Computed values

Q: What does PET-OMat-S (machine-learned potential) give for tetragonal Sr$_2$TiRuO$_6$ (space group #123) (-1.2% biaxial strain in the (100) plane)?
A: The volume is 12.1 Å³ per atom.

Task: estimate the PET-OMat-S (machine-learned potential) result for monoclinic AuGa$_2$AlP$_4$ (space group #6).
Answer: volume 21.1 Å³ per atom

Task: estimate the rev-vdW-DF2 result for hexagonal GaN (space group #187).
Answer: volume 13.6 Å³ per atom
Experimentally, GaN (P63mc) has a volume of 11.52 Å³/atom (diffraction).

Task: estimate the PET-OMAD-S (machine-learned potential) result for cubic Cs$_2$NaGaF$_6$ (space group #225).
Answer: volume 16.2 Å³ per atom

Q: What does LDA give for cubic Zn$_4$WO$_7$ (space group #216) (+1% biaxial strain in the (111) plane)?
A: The volume is 12.5 Å³ per atom.

Task: estimate the PBE result for rhombohedral Ta$_3$Ni$_4$ (space group #148).
Answer: volume 14.0 Å³ per atom

Q: What does LDA give for WMoSe2Te2 (space group P-6m2) (+1.2% biaxial strain in the (0001) plane)?
A: The volume is 22.1 Å³ per atom.

Task: estimate the PBEsol result for Tl2FBr (space group P4/mmm).
Answer: volume 30.1 Å³ per atom

Task: estimate the PET-OMAD-S (machine-learned potential) result for orthorhombic TiMo$_2$ (space group #69).
Answer: volume 15.4 Å³ per atom

Task: estimate the LDA result for orthorhombic HfTa$_3$Si$_4$ (space group #51) (at 1.5 GPa).
Answer: volume 15.5 Å³ per atom

Task: estimate the PBEsol result for SrCaTi2O6 (space group I-42m) (+1.6% biaxial strain in the (001) plane).
Answer: volume 11.7 Å³ per atom

Task: estimate the PET-MAD-S 1.6 (machine-learned potential) result for rhombohedral AgCu$_2$Sn (space group #166) (at 1.5 GPa).
Answer: volume 15.6 Å³ per atom

Task: estimate the AM05 result for tetragonal ZrSe$_2$ (space group #137).
Answer: volume 23.3 Å³ per atom

Task: estimate the r2SCAN+D3(BJ) result for monoclinic ordered SnPtS$_{3.5}$Se$_{0.5}$ (space group #8).
Answer: volume 21.7 Å³ per atom

Task: estimate the MACE-MPA-0 (machine-learned potential) result for tetragonal AgInSe$_2$.
Answer: volume 29.1 Å³ per atom
Experimentally, it has a volume of 27.27 Å³/atom (diffraction).

Q: What does PBEsol give for orthorhombic Cd$_3$PSb (space group #25) (+0.5% biaxial strain in the (001) plane)?
A: The volume is 26.3 Å³ per atom.